Calculated properties

crystal, space group, case, functional, calculated band gap [eV], expt.
NaScP2O7, P21/c, -, DFT-HSE06, 7.20, -
Na2Si2H, C2/c, -, DFT-r2SCAN, 1.44, -
ordered MgSn0.5Ge0.5N2, Pmn21, -, DFT-HSE06, 2.78, -
Ba4InI3, Pm-3m, -, DFT-HSE06, 0.00, -
KCuPdSe5, P21/m, -, DFT-HSE06, 1.80, -
K3GdI3Br3, R3, -, r²SCAN+rVV10, 2.86, -
Hg2Al(BC4N4)3(CN)4, P3m1, -, HSE06+D3, 6.17, -
Al4SiC4, Pnma, -, DFT-HSE06, 2.04, "Al4SiC4 (hexagonal wurtzite-type Al4SiC4, P63mc): band gap = 2.5 eV (phase modulated spectroscopic ellipsometry)"
NaBiF6, R-3, -, an optimally tuned hybrid with spin-orbit coupling, 7.99, -
Fe2WO6, P42/mnm, -, DFT-r2SCAN, 1.50, -
ordered AgIn0.125Ga0.875O2, P1, -, r²SCANh, 1.39, -
AgIn3As2Se2, P-4m2, start: HSE06, GW (G0W0@HSE06), 0.64, -